crystal  symmetry  case  experimental value  method  remark  computed band-gap energy [eV]
Bi2TiAlO6  I4/m  at 12 GPa  -  PBEsol  -  0.0
Ge1 Pt8 Si3  #44  external pressure of 4 GPa  -  AM05  -  0.0
Cu1 Ge2 O6 Zn3  #99  external pressure of 3 GPa  -  MS2  -  0.0
Al1 Ga1 Sb2  #156  -  -  PBE0@PBE  -  1.4
Ba2 Sb2 Zn1  #72  (001) biaxial strain, ε∥ = +1%, ε⊥ = 0  -  PBE  -  0.5
Cr1 F2  #14  under uniaxial strain of +2.25% in the [100] direction  -  HSEsol  -  3.7
In1 N1  #187  -  In1 N1 (wurtzite, P63mc): band gap = 0.7 eV (298 K, approximate)  PBEsol+SOC  -  0.0
Mo2 Si10 W3  #12  under uniaxial strain of +3% in the [010] direction, other dimensions fixed  -  PBEsol  -  0.0
Ga1 O6 Sc3  #146  (0001) biaxial strain, ε∥ = +2%, ε⊥ = 0  -  HSE06  -  5.9
NaTlF4  R-3m  -  -  GW (G0W0@PBE)  -  5.3
Bi8 S1 Se3  #156  -  -  rVV10  -  0.0
CuAu-I-type Ga2AsSb  -  keeping the Al2AsSb lattice  unstrained GaAs0.5Sb0.5 (alloy, F-43m): band gap = 0.81 eV  HSE06  -  0.4
Ba3 O9 Sn2 Zr1  #65  under biaxial strain of -1.5% in the (001) plane  -  PBE  -  2.1
Ge1 O4 Si1  #5  under biaxial strain of -1.2% in the (001) plane  -  GLLB-SC  -  7.4
As2 Ga5 P3  #119  -  GaAs0.4P0.6 (alloy, F-43m): band gap = 2.1 eV (300 K)  LAK  -  1.9
cotunnite-type SnCl2  #62  -  band gap = 3.9 eV  PBE0@PBE  -  4.6
WAl  Cmmm  -  -  LDA  -  0.0
In1 Sb1  #123  external pressure of 0.5 GPa  In1 Sb1 (F-43m) at ambient pressure: band gap = 0.17 eV (298 K)  PBEsol  -  0.0
Bi1 Cl8 Nb1  #12  -  -  HSE03  -  0.9
Al1 As1 Ga1 N1  #156  under biaxial strain of +0.8% in the (0001) plane  -  PBEsol  -  0.0
Nb  #229  external pressure of 2 GPa  Nb (Im-3m) at ambient pressure: band gap = 0 eV (a metal, no gap)  SCAN  -  0.0
Al2 As1 Ga2 P3  #6  under uniaxial strain of +0.8% in the [100] direction  -  LDA  -  1.1
rocksalt RbCl  -  -  band gap = 8.2 eV (rocksalt, 80 K, direct, Γ15(3/2)-Γ1 interband threshold, optical absorption)  HSE06@PBE  -  6.3
Al1 Ga3 In2 N6  #6  under biaxial strain of -1.5% in the (001) plane  -  HSE06@PBE  -  1.6
In8P7Sb  Cm  -  -  HSE03  -  0.3
Ga2 N1 P1  #156  -  -  revTPSS  -  0.0
Al3Ta3N8  P-6  at 15 GPa  -  HSE06@PBE  -  2.0
Li3 P1 S2 Se2  #113  Cmm2-type order, 29% pairs of dissimilar atoms  -  PBE0@PBE  doubtful: the cells may differ in a second way, such as a distortion that only some of them made, so their differences needn't come from the stated change  3.7
Ge1 Ni3 Pt1 Si3  #6  under uniaxial strain of +1% in the [100] direction  -  PBE  -  0.0
Ga1 S2 Se2 Ta1  #6  -  -  LDA  -  0.0
cubic K2SnCl6  #225  -  -  PBE  -  2.4
Hf1 O4 Zr1  #115  shear strain of +4.5% between the [001] and [110] directions  -  GW (G0W0@PBE)  -  5.9